At the r²SCAN level, Al2O3 (space group C2/c) shows an atomic volume of 9.3 Å^3/atom. Experimentally, Al2O3 (R-3c) has a volume of 8.47 Å³/atom (300 K, diffraction).

According to r²SCAN, ScZr3Co4 (space group Pmmm) has a magnetization of 0.28 T and a P(EF) of 59 %.

According to r²SCAN, BiPtS (space group P213) has a ratio of absorption cross-section to particle volume for a small sphere suspended in water at wavelengths of 400 to 700 nm of 13 μm²/μm³ and a ratio of absorption cross-section to particle volume for a small sphere suspended in water at wavelengths of 700 to 1350 nm of 6.1 μm²/μm³.

At the r²SCAN level, LaVN2 (space group C2) (remark: metallic, and in good metals electrons carry most of the heat) shows a K/G of 2.25, a longitudinal speed of sound of 6.00 km/s, a transverse speed of sound of 3.17 km/s, a mean sound speed of 3.55 km/s, a θD of 427 K and a κL,min of 1.1 W m-1 K-1.

According to r²SCAN, MnAuAl (space group P63/mmc) has a L* value of 78, an a* coordinate in CIELAB color space of 1, a b* (CIELAB color) of -2 and a metric chroma C*ab of 3.

According to r2SCAN+rVV10 shifted to the HSE06 gap, Cs3LaTb2Te6 (space group C2/m) has a zero-frequency electronic refractive index of 2.45, an ε_inf of 6.01, a 589 nm refractive index of 2.74, a long-wavelength Δn of 0.114, a 589 nm birefringence of 0.211 and a lowest photon energy with direct absorption coefficient α_dir ≥ 1 μm⁻¹ of 2.71 eV.

At the r²SCAN level, TiZn2Ga (space group P4/mmm) shows an elastic constant C11 of 210 GPa, an elastic constant C12 of 80.6 GPa, an elastic constant C13 of 70.3 GPa, an elastic constant C33 of 199 GPa, an elastic constant C44 of 85.3 GPa and an elastic constant C66 of 90.9 GPa.

According to r2SCAN+rVV10, FrBiMgTe3 (space group P21/m) has a zz component of the Mg electric-field-gradient tensor in its principal axis system of -0.48 ×10²¹ V/m², an asymmetry parameter of the electric field gradient at Mg of 0.96, a magnitude of the Mg quadrupole coupling constant of 2.29 MHz and a maximum magnesium nuclear quadrupole resonance (NQR) frequency of 0.609 MHz.